First-principles data

formula; space group; functional; remark; formation energy [eV per atom]; experiment
Cu3Al3N2F6; No. 115; LDA; doubtful: it includes the strain energy of another functional's geometry; -1.9; -
Mg2Zn5O7; No. 160; MACE-MPA-0 (machine-learned potential); -; -1.9; -
Hg4TeSeS2; No. 42; PBE; doubtful: it includes the strain energy of another functional's geometry; 0.2; -
willemite-II Si3N4; -; PBE; doubtful: it includes the strain energy of another functional's geometry; -0.9; Si3N4 (P63): formation enthalpy = -828 kJ/mol (powder, 298.15 K, fluorine combustion calorimetry)
PNbS4; No. 8; PBEsol; doubtful: it includes the strain energy of another functional's geometry; -0.6; -
TaRuS4; P21/c; revPBE; doubtful: it includes the strain energy of another functional's geometry; -0.4; -
VBN2; No. 187; r²SCAN; "not the ground state; doubtful: it includes the strain energy of another functional's geometry"; 0.0; -
Pd3Ge; Pm-3m; LDA; -; -0.4; -